Ag2MgSr (R-3m)
functional: MACE-MPA-0 (machine-learned potential)
elastic constant C44: 14.08 GPa
Poisson's ratio (Hill average): 0.259
longitudinal speed of sound in a polycrystal: 3.192 km/s
transverse speed of sound in a polycrystal: 1.820 km/s
elastic Debye temperature: 200.9 K

Sn2Ge9Si (P3m1)
functional: r²SCAN
formation energy: 0.06 eV per atom

ordered CdS0.4Te0.6 (Imm2)
functional: HSE06
volume: 31.0 Å³ per atom

Au3K2CsBr6 (C2/m)
functional: PBEsol
remark: doubtful
lattice constant c: 7.966 Å

Ga2AlBAs4 (P-42m)
functional: TASK
calculated band gap: 1.19 eV

Au2RhRu (F222)
functional: optB86b-vdW
density of states within about 0.4 eV of the Fermi level: 1.337 states/eV per atom

Zn3Au2Pt (P4/mmm)
functional: PBEsol
formation energy: -0.33 eV per atom

PtMg2Sr (R3m)
functional: PBEsol
density of states within about 0.2 eV of the Fermi level: 0.551 states/eV per atom
mean Fermi velocity: 5.825 10⁵ m/s
shear modulus (Hill average): 16.05 GPa
Young's modulus (Hill average): 42.62 GPa
elastic constant C11: 79.49 GPa
elastic constant C12: 47.22 GPa

Al3Co (Cmcm)
functional: PET-OMAD-S (machine-learned potential)
shear modulus (Hill average): 56.14 GPa
Young's modulus (Hill average): 147.0 GPa
Poisson's ratio (Hill average): 0.309
longitudinal speed of sound in a polycrystal: 6.851 km/s
transverse speed of sound in a polycrystal: 3.600 km/s
elastic Debye temperature: 504.6 K

HgPdTl2Cl6 (C2/m)
functional: r²SCAN+SOC
formation energy: -0.90 eV per atom

La2ZnTiO6 (R-3)
functional: B1WC
volume: 12.0 Å³ per atom
measured: La2ZnTiO6 (P21/c): volume 12.33 Å³/atom (diffraction)

layered hexagonal MoMgN2, [0001]–[11-20] shear strain: +6.75%
functional: HSE06
calculated band gap: 1.20 eV

MgCaSe2 (R-3m), in the CaMgS2 lattice
functional: ωB97X
calculated smallest direct gap: 9.032 eV

Li8Cr (I4/mmm)
functional: PBEsol
remark: without LO-TO splitting
highest zone-center phonon frequency: 335 cm⁻¹

Zn2SrF6 (P-31m), uniaxial ε_[1-100] = +2%, ε_⊥ = 0
functional: PBEsol
calculated smallest direct gap: 4.746 eV

2H-WTe2 (P63/mmc), -1.6% uniaxial strain along [0001]
functional: rVV10
volume: 26.3 Å³ per atom

TeS2 (P-3m1)
functional: evGW0@r²SCAN
calculated smallest direct gap: 0.924 eV

PdCaSi (P4/nmm)
functional: MACE-MPA-0 (machine-learned potential)
elastic constant C44: 36.20 GPa
Poisson's ratio (Hill average): 0.301
longitudinal speed of sound in a polycrystal: 4.911 km/s
transverse speed of sound in a polycrystal: 2.621 km/s
elastic Debye temperature: 316.9 K

Au3RhV4 (I4/mmm)
functional: PBEsol
formation energy: -0.09 eV per atom

La2Ba2O2S3 (C2/m)
functional: r²SCAN
mean distance from the Ba site to its 3 nearest neighbours: 2.638 Å

Zn3AgRh2 (Cmmm)
functional: r²SCAN
lowest optical phonon at the zone centre (negative if imaginary): 82.29 cm⁻¹

CdAgPO4 (I-4)
functional: GW (G0W0@r²SCAN)
calculated band gap: 3.76 eV

NbIr3 (Pm-3m)
functional: r²SCAN
lattice constant a: 3.899 Å
density: 18.75 g/cm³
mean distance to the nearest neighbour: 2.757 Å
shortest distance from Nb to its first shell of neighbours: 2.757 Å
longest distance from Nb to its first shell of neighbours: 2.757 Å
measured: a = 3.89 Å (diffraction), density 18.8 g/cm³ (L12)

ordered MgTe0.25S0.75 (P-43m)
functional: PET-MAD-S 1.6 (machine-learned potential)
bulk modulus: 51 GPa

Bi2AuAgO4 (C2/m)
functional: HSE06
mean electron effective mass: 0.38 electron masses

CaBi2ZrO6 (R3), at 6 GPa
functional: PBEsol
volume: 13.9 Å³ per atom

cubic CaSiO3 perovskite (Pm-3m), +2% [001] uniaxial strain
functional: DSH
calculated band gap: 7.12 eV

ordered ZnS0.25Se0.75 (I-42m)
functional: r²SCAN
remark: without LO-TO splitting
highest zone-center phonon frequency: 295 cm⁻¹

LaTiO (P4/nmm)
functional: rVV10
bulk modulus: 105 GPa

Cu3Ni (P4/mmm)
functional: LDA
remark: doubtful: it includes the strain energy of another functional's geometry
energy relative to the I4/mmm structure: 0.60 meV/atom

Cu2LiSbS4 (I-4)
functional: r²SCAN
hole mass (harmonic mean over directions): 0.416 m_e

PdTa3 (Cmmm)
functional: LDA
transverse speed of sound in a polycrystal: 2.048 km/s
elastic Debye temperature: 270.6 K